We ran SCAN on PbSiSb2 (R3m) and found that its volume is 33.0 Å^3/atom.
We ran PET-OMat-S (machine-learned potential) on Ba2LaSbO6 (C2/m) (external pressure of 12 GPa) and found that its volume is 15.2 Å^3/atom.
We ran MACE-MPA-0 (machine-learned potential) on PbCd5S2Se4 (Cm) and found that its volume is 30.4 Å^3/atom.
We ran GGA-PBE on ordered Rb0.5Li0.5H (P4/mmm) and found that its volume is 19.9 Å^3/atom.
We ran PET-MAD-S 1.6 (machine-learned potential) on ZrTaAl2 (P3m1) and found that its volume is 18.2 Å^3/atom.
As measured, unstrained SiO2 (C2/c) has a volume of 12.67 Å³/atom (298 K, diffraction). When moganite (silicon(IV) oxide) (-1% uniaxial deformation along [001]) is calculated with Vashishta (force field), the volume is 12.7 Å^3/atom.
When ordered Zr0.5Hf0.5Si (P21/m) is calculated with GGA-PBEsol, the volume is 17.0 Å^3/atom.
When InScO3 (C2/m) is calculated with GGA-PBEsol, the volume is 12.6 Å^3/atom.
When CaLa2HfO6 (P21/c) is calculated with GGA-PBE, the volume is 14.7 Å^3/atom.
We ran GGA-PBEsol on CoNi3Si8 (Pmmm) and found that its volume is 12.8 Å^3/atom.
We ran GGA-PBE on gamma-molybdenum monocarbide (+0.5% uniaxial deformation along [0001]) and found that its volume is 10.4 Å^3/atom.
When Sn3SiGe2N6 (C2/m) is calculated with GGA-PBEsol, the volume is 12.1 Å^3/atom.
When VFeNiSi (I-4m2) (external pressure of 12 GPa) is calculated with GGA-PBE, the volume is 10.9 Å^3/atom.
We ran GGA-PBEsol on TaAlCo6 (P-6m2) and found that its volume is 11.3 Å^3/atom.
We ran optB88-vdW on SnCuO2 (P4mm) (remark: doubtful: it relaxed to a cell whose proportions differ from the given one's by over 8%) and found that its volume is 15.2 Å^3/atom.
Experiment gives NiFe (P4/mmm) a volume of 11.49 Å³/atom (diffraction). When NiFe (R-3m) is calculated with revPBE, the volume is 11.7 Å^3/atom.
When InAlGe (P63/mmc) is calculated with GGA-PBEsol, the volume is 21.8 Å^3/atom.
In the lab, MgMn2O4 (I41/amd) shows a volume of 10.88 Å³/atom (diffraction). When MgMn2O4 (magnesium manganese(III) oxide) (I41/a) is calculated with SevenNet-0 (machine-learned potential) (remark: not the ground state), the volume is 11.3 Å^3/atom.
When Mg2PBr (P3m1) (-1.2% biaxial strain parallel to (0001)) is calculated with GGA-PBE, the volume is 23.0 Å^3/atom.
When Pb2SbNbO6 (P4/mmm) is calculated with GGA-PBEsol, the volume is 14.0 Å^3/atom.
We ran PET-MAD-S 1.6 (machine-learned potential) on PbCdSe2 (R3m) and found that its volume is 33.7 Å^3/atom.
When WO3 (P21/c) is measured, the volume is 13.22 Å³/atom (diffraction). When WO3 (tungstia) (P-421m) is calculated with GGA-PBE, the volume is 14.3 Å^3/atom.
We ran DFT-LDA on MnZnSe2 (Cm) and found that its volume is 22.3 Å^3/atom.
We ran GGA-PBEsol on Cs3Bi (tricesium bismuthide) (P63/mmc) and found that its volume is 51.6 Å^3/atom.